| crystal | symmetry | system | functional | remark | result | expt. |
|---|---|---|---|---|---|---|
| rhombohedral Bi | R-3m | +1.5% biaxial strain in the (0001) plane | PBEsol | doubtful: the k-mesh, or the interpolation on it, may be too coarse | electronic density of states near the Fermi level (within about 0.2 eV) 0.047 states/eV per atom | - |
| TiTaRuAg | F-43m | at 2 GPa | optB86b-vdW | - | electronic density of states near the Fermi level (within about 0.2 eV) 0.882 states/eV per atom; average band velocity magnitude at EF 2.556 10⁵ m/s | - |
| IrAgCuIn | Pmmm | - | AM05 | - | electronic density of states near the Fermi level (within about 0.2 eV) 0.273 states/eV per atom; average band velocity magnitude at EF 6.802 10⁵ m/s | - |
| monoclinic PdSi4TiZr2 | Pm | - | SCAN | - | electronic density of states near the Fermi level (within about 0.2 eV) 0.485 states/eV per atom | - |
| hexagonal CGe | P-6m2 | - | r2SCAN+rVV10 | doubtful | electronic density of states near the Fermi level (within about 0.2 eV) 0.364 states/eV per atom | - |
| BaYMn2O5 | P4/mmm | +2.4% uniaxial strain along [001] | r²SCAN | not the ground state | electronic density of states near the Fermi level (within about 0.2 eV) 0.146 states/eV per atom; spin polarization near the Fermi level 43.40 %; largest single-site spin moment (m_max) 3.957 μ_B | unstrained BaYMn2O5 (P4/nmm): ordered moment 3.91 μB (for Mn, powder neutron diffraction) |
| rock salt HfN | - | - | LDA | - | electronic density of states near the Fermi level (within about 0.2 eV) 0.301 states/eV per atom; average band velocity magnitude at EF 11.01 10⁵ m/s | - |
| orthorhombic MoW | Cmme | - | PBE | - | electronic density of states near the Fermi level (within about 0.2 eV) 0.552 states/eV per atom; average band velocity magnitude at EF 7.269 10⁵ m/s | - |
| Co2NiAg | P3m1 | -0.5% uniaxial strain along [0001] | PBEsol | - | electronic density of states near the Fermi level (within about 0.2 eV) 1.079 states/eV per atom; spin polarization near the Fermi level -69.38 %; largest single-site spin moment (m_max) 1.669 μ_B; strain energy 0.251 meV per atom; uniaxial stress σ (positive in tension) -1.284 GPa | - |
| tetragonal Al7Si | P4/mmm | - | BLYP | - | electronic density of states near the Fermi level (within about 0.2 eV) 0.384 states/eV per atom | - |
| TiNbGe4 | F222 | - | r²SCAN | - | electronic density of states near the Fermi level (within about 0.2 eV) 0.326 states/eV per atom | - |
| B27 SiTi | - | -3% uniaxial strain along [100] | LDA | - | electronic density of states near the Fermi level (within about 0.2 eV) 0.289 states/eV per atom; strain energy 7.743 meV per atom; uniaxial stress σ (positive in tension) -5.755 GPa | - |
| orthorhombic GeSi5W3 | Fmm2 | at 8 GPa | PBE | - | electronic density of states near the Fermi level (within about 0.2 eV) 0.096 states/eV per atom | - |
| rhombohedral Cu2NiO6W | R3 | - | PBEsol | - | electronic density of states near the Fermi level (within about 0.2 eV) 0.445 states/eV per atom; spin polarization near the Fermi level -69.42 %; largest single-site spin moment (m_max) 1.579 μ_B | - |
| A15 GeNb3 | Pm-3n | - | PBEsol | - | electronic density of states near the Fermi level (within about 0.2 eV) 1.339 states/eV per atom | - |
| monoclinic SeTa3Te5 | Cm | - | r²SCAN | - | electronic density of states near the Fermi level (within about 0.2 eV) 0.471 states/eV per atom | - |
| cubic CeLaRu4 | F-43m | at 4 GPa | PBEsol | doubtful | electronic density of states near the Fermi level (within about 0.2 eV) 0.948 states/eV per atom | - |
| cubic AgLi2Sn | F-43m | at 10 GPa | PBEsol+D3(BJ) | - | electronic density of states near the Fermi level (within about 0.2 eV) 0.218 states/eV per atom; average band velocity magnitude at EF 11.32 10⁵ m/s | - |
| ReSSe | - | 2D form | PBEsol | - | electronic density of states near the Fermi level (within about 0.2 eV) 0.527 states/eV per atom | - |
| AgGaSSe | - | sheet | PBE+D4 | - | electronic density of states near the Fermi level (within about 0.2 eV) 1.096 states/eV per atom | - |
| Nb2Mo2CN3 | P2/m | +2% uniaxial strain along [010], other dimensions held | PBEsol | - | electronic density of states near the Fermi level (within about 0.2 eV) 0.274 states/eV per atom; strain energy 8.015 meV per atom; uniaxial stress σ (positive in tension) 12.18 GPa | - |
| TiTaCoAl3 | Amm2 | +0.75% biaxial strain in the (010) plane | PBEsol | - | electronic density of states near the Fermi level (within about 0.2 eV) 0.455 states/eV per atom; strain energy 0.898 meV per atom; half-trace of the in-plane stress tensor (compression negative) 1.505 GPa | - |
| orthorhombic CrSi6Ti2 | C222 | - | r2SCAN+rVV10 | - | electronic density of states near the Fermi level (within about 0.2 eV) 0.336 states/eV per atom | - |
| cubic H6LiPbTi | F-43m | - | WC | - | electronic density of states near the Fermi level (within about 0.2 eV) 0.412 states/eV per atom; spin polarization near the Fermi level 52.75 %; largest single-site spin moment (m_max) 0.215 μ_B | - |
| trigonal Ag4Li2O3 | P-3m1 | - | PBEsol | - | electronic density of states near the Fermi level (within about 0.2 eV) 0.464 states/eV per atom | - |
| rhombohedral AsGaSe2Te | R3m | - | optB88-vdW | - | electronic density of states near the Fermi level (within about 0.2 eV) 0.147 states/eV per atom | - |
| orthorhombic NiSi4Ti3 | Pmm2 | at 16 GPa | PBE | - | electronic density of states near the Fermi level (within about 0.2 eV) 0.632 states/eV per atom | - |
| Pt2Mo-type MoNi2 | Immm | - | PBE | - | electronic density of states near the Fermi level (within about 0.2 eV) 0.707 states/eV per atom; average band velocity magnitude at EF 3.859 10⁵ m/s | - |
| B2 AgMg | - | - | LDA | - | electronic density of states near the Fermi level (within about 0.2 eV) 0.276 states/eV per atom; average band velocity magnitude at EF 12.71 10⁵ m/s | - |
| cubic GaSi | Fm-3m | - | PBEsol | - | electronic density of states near the Fermi level (within about 0.2 eV) 0.416 states/eV per atom; average band velocity magnitude at EF 13.67 10⁵ m/s; ΔE (vs. I-4m2 phase) 49.62 meV per atom | - |
| Ca2Ge | P63/mmc | at 2 GPa | WC | - | electronic density of states near the Fermi level (within about 0.2 eV) 0.085 states/eV per atom | - |
| hexagonal HfN2Zr | P-6m2 | -0.75% uniaxial strain along [1-100] | PBEsol | - | electronic density of states near the Fermi level (within about 0.2 eV) 0.260 states/eV per atom; strain energy 0.990 meV per atom; uniaxial stress σ (positive in tension) -3.503 GPa | - |